Simulation summary

Formula  Space group  Case  measured  Method  Remark  Calculated bandgap [eV]
trigonal MnZnO2  P3m1  -  -  revPBE  not the ground state  0.00
ThCr2Si2-type LaPd2As2  -  -  band gap 0 eV (ThCr2Si2 type, collapsed tetragonal, a metal, no gap)  WC  -  0.00
triclinic Cd2SSe  P1  -  -  PBEsol  -  0.74
monoclinic AsSbSeTe2  Cm  -  -  HSE06@PBE  doubtful: the gap is so narrow that the bands may be crossed or inverted  0.11
monoclinic Si2CO6  C2  -  -  HSE06@PBE  -  8.07
hexagonal Al2SeS  P-6m2  -  -  HSE06@PBE  -  1.99
orthorhombic Ta2ZrC3  Immm  on the lattice of Ta2TiC3  -  r2SCAN  -  0.00
orthorhombic Sc3InAlN5  Imm2  +0.75% biaxial strain in the (001) plane  -  LDA  -  0.99
anduoite (ruthenium diarsenide)  -  -  band gap 0.69 eV (powder, temperature-dependent resistivity)  GW (G₀W₀@PBE)  -  0.81
zinc-blende AlP  F-43m  -  band gap 2.45 eV (300 K, indirect)  GW (G₀W₀@PBE)  -  2.43
rhombohedral Li2TiWO6  R3  +2.4% uniaxial strain along [0001], other dimensions held  -  PBE  -  2.97
wurtzite mercury(II) sulfide  P63mc  -  HgS (trigonal): band gap 2.0 eV (approximate value)  PBE0  -  1.08